With PBEsol+DMFT at 600 K, paramagnetic, we obtain for CaCrF₄ (I4/mcm) (double counting: following, kelvin: 600) a calculated energy gap of the paramagnetic state from dynamical mean-field theory of 3.5 eV, a largest dynamically screened local magnetic moment along a single axis in the paramagnetic phase (DMFT) of 3.9 μB and a largest DMFT instantaneous local moment m_inst along the spin quantisation axis of 3.95 μB.
With PBEsol+DMFT at 600 K, paramagnetic, we obtain for As₄K₆Tc (P6₃mc) (double counting: following, kelvin: 600) a calculated energy gap of the paramagnetic state from dynamical mean-field theory of 0.0 eV, a DMFT mass enhancement of 1.3, a Sommerfeld coefficient γ per formula unit from DMFT of 36.7 mJ/(mol K²), a largest dynamically screened local magnetic moment along a single axis in the paramagnetic phase (DMFT) of 0.7 μB and a largest DMFT instantaneous local moment m_inst along the spin quantisation axis of 1.84 μB.
With PBEsol+DMFT at 600 K, paramagnetic, we obtain for MnIn2GaO6 (P-6m2) (double counting: following, kelvin: 600) a calculated energy gap of the paramagnetic state from dynamical mean-field theory of 0.9 eV and a largest DMFT instantaneous local moment m_inst along the spin quantisation axis of 3.92 μB.
With PBEsol+DMFT at 600 K, paramagnetic, we obtain for Mn4B6O13 (I-43m) (double counting: following, kelvin: 600) a calculated energy gap of the paramagnetic state from dynamical mean-field theory of 4.6 eV, a largest dynamically screened local magnetic moment along a single axis in the paramagnetic phase (DMFT) of 4.8 μB and a largest DMFT instantaneous local moment m_inst along the spin quantisation axis of 4.86 μB.
Calculations on Mg₄MnO₅ (R-3m) (double counting: following, kelvin: 600) with PBEsol+DMFT at 600 K, paramagnetic yield a calculated energy gap of the paramagnetic state from dynamical mean-field theory of 4.9 eV, a largest dynamically screened local magnetic moment along a single axis in the paramagnetic phase (DMFT) of 4.8 μB and a largest DMFT instantaneous local moment m_inst along the spin quantisation axis of 4.86 μB.
Calculations on CrO₃Y (R3c) (double counting: following, kelvin: 600) with PBEsol+DMFT at 600 K, paramagnetic yield a calculated energy gap of the paramagnetic state from dynamical mean-field theory of 2.6 eV, a largest dynamically screened local magnetic moment along a single axis in the paramagnetic phase (DMFT) of 2.9 μB and a largest DMFT instantaneous local moment m_inst along the spin quantisation axis of 3.03 μB.
Calculations on ClO₃RuSr₂ (P4/nmm) (double counting: following, kelvin: 600) with PBEsol+DMFT at 600 K, paramagnetic yield a calculated energy gap of the paramagnetic state from dynamical mean-field theory of 0.0 eV, a DMFT mass enhancement of 1.8, a Sommerfeld coefficient γ per formula unit from DMFT of 22.7 mJ/(mol K²), a largest dynamically screened local magnetic moment along a single axis in the paramagnetic phase (DMFT) of 0.5 μB and a largest DMFT instantaneous local moment m_inst along the spin quantisation axis of 1.38 μB.
Calculations on Cl₅MnRb₂ (P4/nmm) (double counting: following, kelvin: 600) with PBEsol+DMFT at 600 K, paramagnetic yield a calculated energy gap of the paramagnetic state from dynamical mean-field theory of 1.3 eV, a largest dynamically screened local magnetic moment along a single axis in the paramagnetic phase (DMFT) of 4.0 μB and a largest DMFT instantaneous local moment m_inst along the spin quantisation axis of 4.11 μB.
With PBEsol+DMFT at 600 K, paramagnetic, we obtain for BaMnO₄ (P2₁2₁2₁) (double counting: following, kelvin: 600) a calculated energy gap of the paramagnetic state from dynamical mean-field theory of 0.0 eV, a DMFT mass enhancement of 1.7, a Sommerfeld coefficient γ per formula unit from DMFT of 42.1 mJ/(mol K²), a largest dynamically screened local magnetic moment along a single axis in the paramagnetic phase (DMFT) of 0.9 μB and a largest DMFT instantaneous local moment m_inst along the spin quantisation axis of 1.89 μB.
With PBEsol+DMFT at 600 K, paramagnetic, we obtain for Al₄Se₈TcZn (P-4) (double counting: following, kelvin: 600) a calculated energy gap of the paramagnetic state from dynamical mean-field theory of 1.6 eV, a largest dynamically screened local magnetic moment along a single axis in the paramagnetic phase (DMFT) of 4.4 μB and a largest DMFT instantaneous local moment m_inst along the spin quantisation axis of 4.47 μB.
Calculations on Li₂MnO₄Si (I-4) (double counting: following, kelvin: 600) with PBEsol+DMFT at 600 K, paramagnetic yield a calculated energy gap of the paramagnetic state from dynamical mean-field theory of 4.9 eV, a largest dynamically screened local magnetic moment along a single axis in the paramagnetic phase (DMFT) of 4.8 μB and a largest DMFT instantaneous local moment m_inst along the spin quantisation axis of 4.84 μB.
With PBEsol+DMFT at 600 K, paramagnetic, we obtain for CoMg₃O₄ (I4/mmm) (double counting: following, kelvin: 600) a calculated energy gap of the paramagnetic state from dynamical mean-field theory of 4.4 eV, a largest dynamically screened local magnetic moment along a single axis in the paramagnetic phase (DMFT) of 2.9 μB and a largest DMFT instantaneous local moment m_inst along the spin quantisation axis of 2.88 μB.
Calculations on rhombohedral Cl₃Cr (R-3) (double counting: following, kelvin: 600) with PBEsol+DMFT at 600 K, paramagnetic yield a calculated energy gap of the paramagnetic state from dynamical mean-field theory of 2.0 eV, a largest dynamically screened local magnetic moment along a single axis in the paramagnetic phase (DMFT) of 3.0 μB and a largest DMFT instantaneous local moment m_inst along the spin quantisation axis of 3.21 μB. When Cl3Cr (R-3) is measured, the optical gap is 1.76 eV (single crystal, low-temperature absorbance).
Calculations on Fe₃O₈Zn₃ (C2/m) (double counting: following, kelvin: 600) with PBEsol+DMFT at 600 K, paramagnetic yield a calculated energy gap of the paramagnetic state from dynamical mean-field theory of 1.0 eV, a largest dynamically screened local magnetic moment along a single axis in the paramagnetic phase (DMFT) of 4.7 μB and a largest DMFT instantaneous local moment m_inst along the spin quantisation axis of 4.72 μB.
Calculations on Mn₃O₈Ti₃ (P2₁/c) (double counting: following, kelvin: 600) with PBEsol+DMFT at 600 K, paramagnetic yield a calculated energy gap of the paramagnetic state from dynamical mean-field theory of 0.8 eV, a largest dynamically screened local magnetic moment along a single axis in the paramagnetic phase (DMFT) of 4.8 μB and a largest DMFT instantaneous local moment m_inst along the spin quantisation axis of 4.84 μB.
Calculations on Ba₃Cr₂O₈ (C2) (double counting: following, kelvin: 600) with PBEsol+DMFT at 600 K, paramagnetic yield a calculated energy gap of the paramagnetic state from dynamical mean-field theory of 0.0 eV, a DMFT mass enhancement of 2.2, a Sommerfeld coefficient γ per formula unit from DMFT of 94.9 mJ/(mol K²), a largest dynamically screened local magnetic moment along a single axis in the paramagnetic phase (DMFT) of 0.9 μB and a largest DMFT instantaneous local moment m_inst along the spin quantisation axis of 1.79 μB.
Calculations on MgMnCl4 (P2/m) (double counting: following, kelvin: 600) with PBEsol+DMFT at 600 K, paramagnetic yield a calculated energy gap of the paramagnetic state from dynamical mean-field theory of 5.0 eV, a largest dynamically screened local magnetic moment along a single axis in the paramagnetic phase (DMFT) of 4.9 μB and a largest DMFT instantaneous local moment m_inst along the spin quantisation axis of 4.88 μB.
With PBEsol+DMFT at 600 K, paramagnetic, we obtain for Ni₁₀O₁₆Si₃ (R-3m) (double counting: following, kelvin: 600) a calculated energy gap of the paramagnetic state from dynamical mean-field theory of 5.2 eV, a largest dynamically screened local magnetic moment along a single axis in the paramagnetic phase (DMFT) of 1.9 μB and a largest DMFT instantaneous local moment m_inst along the spin quantisation axis of 1.92 μB.
With PBEsol+DMFT at 600 K, paramagnetic, we obtain for SrFeO4 (I41/a) (double counting: following, kelvin: 600) a calculated energy gap of the paramagnetic state from dynamical mean-field theory of 0.6 eV, a largest dynamically screened local magnetic moment along a single axis in the paramagnetic phase (DMFT) of 1.6 μB and a largest DMFT instantaneous local moment m_inst along the spin quantisation axis of 2.22 μB.
Calculations on Li2MnO2 (P42/nmc) (double counting: following, kelvin: 600) with PBEsol+DMFT at 600 K, paramagnetic yield a calculated energy gap of the paramagnetic state from dynamical mean-field theory of 3.8 eV, a largest dynamically screened local magnetic moment along a single axis in the paramagnetic phase (DMFT) of 4.8 μB and a largest DMFT instantaneous local moment m_inst along the spin quantisation axis of 4.83 μB.
With PBEsol+DMFT at 600 K, paramagnetic, we obtain for AlF₅Mn (Cmcm) (double counting: following, kelvin: 600) a calculated energy gap of the paramagnetic state from dynamical mean-field theory of 6.8 eV, a largest dynamically screened local magnetic moment along a single axis in the paramagnetic phase (DMFT) of 4.9 μB and a largest DMFT instantaneous local moment m_inst along the spin quantisation axis of 4.93 μB.
With PBEsol+DMFT at 600 K, paramagnetic, we obtain for Li2CoO3 (C2/m) (double counting: following, kelvin: 600) a calculated energy gap of the paramagnetic state from dynamical mean-field theory of 0.3 eV, a largest dynamically screened local magnetic moment along a single axis in the paramagnetic phase (DMFT) of 1.0 μB and a largest DMFT instantaneous local moment m_inst along the spin quantisation axis of 1.55 μB.
Calculations on Mn2RuBr7 (C2/m) (double counting: following, kelvin: 600) with PBEsol+DMFT at 600 K, paramagnetic yield a calculated energy gap of the paramagnetic state from dynamical mean-field theory of 0.7 eV, a largest dynamically screened local magnetic moment along a single axis in the paramagnetic phase (DMFT) of 4.9 μB and a largest DMFT instantaneous local moment m_inst along the spin quantisation axis of 4.86 μB.
Calculations on AgFeKTe₂ (I-4m2) (double counting: following, kelvin: 600) with PBEsol+DMFT at 600 K, paramagnetic yield a calculated energy gap of the paramagnetic state from dynamical mean-field theory of 1.1 eV, a largest dynamically screened local magnetic moment along a single axis in the paramagnetic phase (DMFT) of 3.8 μB and a largest DMFT instantaneous local moment m_inst along the spin quantisation axis of 3.85 μB.